Calculated properties

- Ge₂TiV in Cmmm: PET-OMAD-S (machine-learned potential) minimum optical phonon frequency ω_min at the Γ point (imaginary modes negative) -61.68 1/cm
- CdLi₂P₂Zn in P4̄m2, uniaxially strained by +2% along [100]: CHGNet 0.3.0 (machine-learned potential) minimum optical phonon frequency ω_min at the Γ point (imaginary modes negative) 60.05 1/cm
- AsBa₂Br₂Cs in P6̄m2: DFT (PBEsol) minimum optical phonon frequency ω_min at the Γ point (imaginary modes negative) 32.69 1/cm
- t-HfO₂, at p = 7.5 GPa: DFT (PBE) minimum optical phonon frequency ω_min at the Γ point (imaginary modes negative) 104.3 1/cm, relative permittivity εr (electronic contribution, averaged over directions) 5.061 [measured: HfO2 (phase not stated) at ambient pressure: electronic permittivity = 4 (refractive index squared)]
- KNi2Se2 in I4/mmm, +2% biaxial strain in the (001) plane, other dimensions held: PET-MAD-S 1.6 (machine-learned potential) minimum optical phonon frequency ω_min at the Γ point (imaginary modes negative) -51.15 1/cm
- GaTe, sheet: PET-MAD-S 1.6 (machine-learned potential) minimum optical phonon frequency ω_min at the Γ point (imaginary modes negative) 44.73 1/cm
- GeIn₄O₈ in C2/m: SevenNet-l3i5+D3(BJ) (machine-learned potential) minimum optical phonon frequency ω_min at the Γ point (imaginary modes negative) 44.87 1/cm
- BrCo₂P in P6̄m2: MACE-MPA-0 (machine-learned potential) minimum optical phonon frequency ω_min at the Γ point (imaginary modes negative) 57.81 1/cm
- In₂NP in P3m1, shear strain of +4.5% between the [11̄00] and [0001] directions: DFT (PBE) minimum optical phonon frequency ω_min at the Γ point (imaginary modes negative) 59.67 1/cm
- Al₂GaN₃ in P3̄m1, biaxial ε∥ = +1.2%, (101̄0) plane: DFT (PBEsol) minimum optical phonon frequency ω_min at the Γ point (imaginary modes negative) 150.8 1/cm, relative permittivity εr (electronic contribution, averaged over directions) 6.013, direction-averaged n(0) 2.452 [measured: Al2GaN3 (alloy, P63mc): refractive index = 2.174 (film, in the basal plane, prism coupling at 632.8 nm)]
- Cd₃S₃SeZn in R3m, (101̄0) plane strained biaxially by +2.4%, remaining dimensions unchanged: PET-OMat-S+D3(BJ) (machine-learned potential) minimum optical phonon frequency ω_min at the Γ point (imaginary modes negative) 51.22 1/cm
- MoTe₂, atomically thin sheet, under an in-plane biaxial strain of +2.4%: PET-OMat-S (machine-learned potential) minimum optical phonon frequency ω_min at the Γ point (imaginary modes negative) 112.6 1/cm